Simulation summary

[PBEsol] molybdenum palladium nickel germanide MoPdNi2Ge2 (No. 99), +3.6% shear strain between [110] and [001]: density of states within about 0.2 eV of the Fermi level = 0.851 states/eV per atom, energy relative to the unstrained cell = 3.086 meV/atom, shear stress = 2.063 GPa
[r²SCAN+rVV10] zirconium tin selenide ZrSnSe4 (No. 10), on the lattice of ZrTiSe4: density of states within about 0.2 eV of the Fermi level = 0.157 states/eV per atom
[PBEsol] Al4BPAs4 (Imm2): electron effective mass = 0.33 electron masses
[LDA] CTe2 (Pbcn), at 0.5 GPa (remark: doubtful): electron effective mass = 0.61 electron masses
[HSE06] manganese copper germanide Mn5CuGe2 (No. 38), -1% uniaxial strain along [010]: magnetic moment = 2.49 μB per atom
[SevenNet-0 (machine-learned potential)] NaNbO3 (P4mm), +5.4% shear strain between [001] and [110]: energy relative to the unstrained cell = 5.190 meV/atom, shear stress = 2.445 GPa
[r²SCAN] Ti6Mn5Al intermetallic (No. 71): density of states within about 0.4 eV of the Fermi level = 0.979 states/eV per atom
[r²SCAN] NiFe intermetallic (No. 221): magnetic moment = 1.90 μB per atom; vs experiment: NiFe (alloy, Fm-3m): saturation moment per atom 1.64 μB (magnetic induction)
[BLYP+SOC] CoRu2Au intermetallic (No. 123): density of states within about 0.2 eV of the Fermi level = 1.363 states/eV per atom, largest spin moment on one atom = 0.782 μB, largest orbital moment on one atom, in size = 0.024 μB
[r²SCAN] V2OH2F2 (C2/c) (remark: doubtful): electron effective mass = 4.46 electron masses
[SOGGA] Sn3Si5C8 (No. 156), at 0.5 GPa: density of states within about 0.4 eV of the Fermi level = 0.186 states/eV per atom
[mBJ] chalcopyrite ZnSiP2 (I-42d), +0.8% biaxial strain in the (001) plane: hole mass (harmonic mean over directions) = 0.377 m_e; vs experiment: unstrained ZnSiP2 (I-42d): hole mass 0.4 m_e
[PET-MAD-S 1.6 (machine-learned potential)] Ag2InSbSe4 (Cmme): volume = 23.3 Å³ per atom
[HSE06] CaCd (Pnma), on the lattice of CaZn: density of states within about 0.2 eV of the Fermi level = 0.642 states/eV per atom
[r²SCAN] PdGa6 intermetallic (No. 123): density = 7.003 g/cm³, mean distance to the nearest neighbour = 2.680 Å, lattice constant a = 4.345 Å, lattice constant c = 6.589 Å, mean distance from the Ga site to its first shell of neighbours = 2.847 Å
[PET-MAD-S 1.6 (machine-learned potential)] Nb10Ga7 intermetallic (No. 162): formation energy = -0.39 eV per atom
[SOGGA] HfN (P-62m), +1.5% biaxial strain in the (0001) plane: volume = 12.6 Å³ per atom; vs experiment: unstrained HfN (Fm-3m): volume 11.53 Å³/atom (diffraction)
[HSE06] ScSiNO2 (No. 74): formation energy = -2.38 eV per atom
[PBEsol] Co3Sn2Pd2Ni (P-4m2): volume = 13.5 Å³ per atom
[PET-OMat-S (machine-learned potential)] Ti4PtCu3 (Pmm2): volume = 14.8 Å³ per atom
[BLYP] LuBiH2O2S2 (Pm), on the lattice of YLuH2O2S2: calculated band gap = 2.01 eV
[LDA] Ta7Pd6 intermetallic (No. 166) (remark: doubtful: it includes the strain energy of another functional's geometry): formation energy = -0.21 eV per atom
[PBEsol] FeBiO4 (I41/a): volume = 12.3 Å³ per atom
[HSE06] alpha-cristobalite germanium(IV) oxide, +1.2% shear strain between [100] and [001]: calculated band gap = 5.55 eV; vs experiment: unstrained GeO2 (rutile, P42/mnm): band gap 4.68 eV